Calculated properties

Ta₂W₂MoN₅ (P3m1) / PET-MAD-S 1.6 (machine-learned potential) / V/N: 10.4 Å^3/atom
orthorhombic strontium hafnium oxide (Pnma) / MACE-MPA-0+D3(BJ) (machine-learned potential) / V/N: 13.7 Å^3/atom
Ga₂CS (R3m), -1% uniaxial strain parallel to [0001] / GGA-PBE / V/N: 16.5 Å^3/atom
TiIn2Bi2As (P-6m2), at 1 GPa / LDA / V/N: 30.9 Å^3/atom
ordered CoGe₀.₂₅Si₀.₇₅ (R3), (0001) plane strained biaxially by +0.5% / MACE-MPA-0 (machine-learned potential) / V/N: 11.2 Å^3/atom
CoNiSi₄ (P4/mmm), (001) plane strained biaxially by +1.5% / GFN1-xTB (tight binding) / V/N: 14.3 Å^3/atom
Pt₃S₂Se₄ (P3̄m1), -0.75% uniaxial strain parallel to [112̄0] / PBE+D3(BJ) / V/N: 18.9 Å^3/atom
ordered Zn₀.₂₅Cd₀.₇₅S (Amm2), ordered, space group Imm2 / PET-MAD-S 1.6 (machine-learned potential) / V/N: 23.8 Å^3/atom
NbRh (P4/mmm) / rSCAN / V/N: 15.6 Å^3/atom; vs measured: volume 15.38 Å³/atom (diffraction)
ordered W₀.₅Mo₀.₅Te₂ (P3̄m1), +1% uniaxial strain parallel to [0001] / rev-vdW-DF2 / V/N: 25.6 Å^3/atom
Ag₃Li₃Ga₂ (P6̄m2) / MACE-MPA-0 (machine-learned potential) / V/N: 16.4 Å^3/atom
RuNbO₄ (Cmmm), +2.4% uniaxial strain parallel to [100] / MACE-MPA-0 (machine-learned potential) / V/N: 11.8 Å^3/atom
IrOTe (P3m1) / MACE-MPA-0 (machine-learned potential) / V/N: 18.3 Å^3/atom
MoCoAl₁₀ (R3̄) / TPSS / V/N: 14.9 Å^3/atom
zinc blende ZnS (F4̄3m) / PBE+D3(BJ) / V/N: 19.5 Å^3/atom; vs measured: volume 19.09 Å³/atom (diffraction)
Li₄NbO₄ (I4/m), +0.5% uniaxial strain parallel to [100] / MACE-MPA-0 (machine-learned potential) / V/N: 11.0 Å^3/atom
Sb2B3N5 (R3m), -1% uniaxial strain along [0001] / GGA-PBEsol / V/N: 9.4 Å^3/atom
Pt₂CuAl (P4/mmm), +3.6% uniaxial strain parallel to [001] / MACE-MPA-0 (machine-learned potential) / V/N: 14.2 Å^3/atom
Nb₄CN₂ (I4/mmm), (001) plane strained biaxially by +1.5% / GGA-PBE / V/N: 12.5 Å^3/atom
Ni (nickel) (Fm3̄m) / GGA-PBE / V/N: 10.9 Å^3/atom; vs measured: volume 10.94 Å³/atom (293 K, diffraction)
ordered Hf₀.₅Zr₀.₅O₂ (P2₁), (001) plane strained biaxially by +2.4% / PET-OMAD-S (machine-learned potential) / V/N: 11.4 Å^3/atom
rock salt gallium mononitride (Fm3̄m) / GGA-PBEsol / V/N: 9.4 Å^3/atom; vs measured: GaN (P63mc): volume 11.52 Å³/atom (diffraction)
InTe (indium(II) telluride) (P6₃/mmc) / PET-OMat-S (machine-learned potential) / V/N: 31.5 Å^3/atom; vs measured: InTe (Fm-3m): volume 29.22 Å³/atom (diffraction)
corundum-type diindium trioxide, +3% uniaxial strain parallel to [0001] / PET-OMat-S (machine-learned potential) / V/N: 13.5 Å^3/atom; vs measured: unstrained In2O3 (R-3c): volume 12.61 Å³/atom (diffraction)